Simulation summary

zinc-blende GaAs (space group F-43m), -4.5% biaxial strain in the (001) plane / HSE06@PBE / calculated energy band gap: 1.44 eV; vs expt.: unstrained GaAs (F-43m): band gap 1.43 eV (bulk)
diamond (C), at p = 8 GPa / GW (G₀W₀@PBE) / calculated energy band gap: 5.54 eV; vs expt.: C (diamond, Fd-3m) at ambient pressure: band gap 5.6 eV (0 K)
calcite (CaCO$_{3}$) / rSCAN / calculated energy band gap: 5.68 eV
Zr$_{2}$HfCN$_{2}$ (space group I4/mmm, tetragonal) / r2SCAN / calculated energy band gap: 0.00 eV
Nowotny–Juza LiZnN, +3% (111) biaxial strain, out-of-plane dimension fixed / LDA / calculated energy band gap: 0.64 eV; vs expt.: unstrained LiZnN (F-43m): band gap 1.98 eV (photoacoustic spectroscopy)
YSeH (space group P$\bar{6}$m2, hexagonal), +2.4% [11$\bar{2}$0] uniaxial strain / GW (G₀W₀@PBE) / calculated energy band gap: 2.26 eV
TiGeO$_{4}$ (space group Cmmm, orthorhombic), using the SnGeO$_{4}$ cell parameters / HSE06 / calculated energy band gap: 2.53 eV
rock-salt CaTe, at p = 6 GPa / PBEsol+D3(BJ)+SOC / calculated energy band gap: 0.48 eV; vs expt.: CaTe (Fm-3m) at ambient pressure: optical gap 4.1 eV
ZrPtSi (space group F-43m) / HSE06 / calculated energy band gap: 1.81 eV
InAlP$_{2}$ (space group P3m1, trigonal), using the GaAlP$_{2}$ cell parameters / GLLB-SC / calculated energy band gap: 2.30 eV; vs expt.: Al0.5In0.5P (alloy, F-43m): smallest direct gap 2.61 eV (film, 6e+17 carriers per cm³, p-type cladding layer in laser structure, photoreflectance)
wurtzite ZnS (space group P63mc), at 16 GPa / PBE / calculated energy band gap: 2.95 eV; vs expt.: ZnS (2H, P63mc) at ambient pressure: band gap 3.91 eV (2 K, gap at Gamma)
Y$_{2}$AsP (space group P4/mmm, tetragonal) / LDA / calculated energy band gap: 0.00 eV